{"formula": "RhPt2", "case": "thin film exposing the (001) face, ≈12-Å-thick layer", "xc": "MGGAC", "electronic density of states near the Fermi level (within about 0.2 eV) [states/eV per atom]": 1.777}
{"formula": "MgCdHgTe3", "sg": "P-4m2", "case": "point defect Mg_Hg^{0} (site 2 of 2), 24-atom supercell, elemental reference states", "xc": "vdW-DF2", "remark": "doubtful: it includes the strain energy of another functional's geometry", "formation energy [eV]": -1.9}
{"formula": "Ta16Ru2C9", "sg": "C2/m", "case": "two solute atoms near each other", "xc": "PET-OMAD-S (machine-learned potential)", "pair binding energy (negative = bound) [eV]": 0.031}
{"formula": "WIrCo2", "sg": "Cmcm", "xc": "r2SCAN+rVV10", "net magnetization [μ_B/atom]": 0.4}
{"formula": "TaSi3Ge4", "sg": "P-43m", "xc": "BEEF-vdW", "K0 [GPa]": 67}
{"formula": "ordered Zr0.5Ti0.5SiTe", "sg": "P4mm", "xc": "HSE06", "remark": "doubtful: it relaxed to a cell whose proportions differ from the given one's by over 8%", "average volume per atom [Å³/atom]": 22}
{"formula": "ordered GaTe0.5Se0.5", "sg": "P6_3mc", "case": "freestanding sheet, 2L", "experimental value": "GaTe0.5Se0.5 (alloy, monoclinic, C2/m): band gap = 1.8 eV (nanostructure, photoluminescence)", "xc": "r2SCAN", "calculated energy gap [eV]": 1.4}
{"formula": "Hf4Ru3Ir", "sg": "I4/mmm", "case": "(100) surface, 6.8 Å thick layer", "xc": "HISS", "remark": "doubtful: it includes the strain energy of another functional's geometry", "E_surf [J/m^2]": 2.5}
{"formula": "Ru2CoCuAl2", "sg": "P4/mmm", "case": "(110) surface, 4.1 Å thick layer", "xc": "r2SCAN", "remark": "doubtful", "workfunction [eV]": 4.5}
{"formula": "AgGa3Al", "sg": "P6_3mc", "case": "(10-10) surface, 5.1 Å thick layer", "xc": "HSE06", "workfunction [eV]": 4.2}
{"formula": "Tl2MnSnTe4", "sg": "I-42m", "case": "(100) surface, 8.4 Å thick layer", "xc": "PBEsol", "remark": "not the ground state", "net magnetization [μ_B/atom]": 0.6}
{"formula": "Zr2ZnIn", "sg": "Pmmm", "case": "(110) surface, 5.0 Å thick layer", "xc": "r2SCAN", "⟨dNN⟩ [angstrom]": 2.888, "z_max − z_min of the slab's atomic positions [angstrom]": 3.623, "shortest interatomic distance [angstrom]": 2.825}
{"formula": "Cs2UI6", "sg": "P-3m1", "case": "(10-10) surface, 7.1 Å thick layer", "xc": "PBEsol", "net magnetization [μ_B/atom]": 0.2}
{"formula": "Cd2Hg2STe3", "sg": "Cm", "case": "(010) surface, 6.7 Å film", "xc": "HISS", "EA [eV]": 3.9}
{"formula": "Au2GeSb", "sg": "R-3m", "xc": "MS-PBEl", "electronic density of states near the Fermi level (within about 0.4 eV) [states/eV per atom]": 0.439}
{"formula": "Sr2CuCrO3S", "sg": "P4/nmm", "xc": "r2SCAN+rVV10", "largest atomic spin magnetic moment [μB]": 2.433}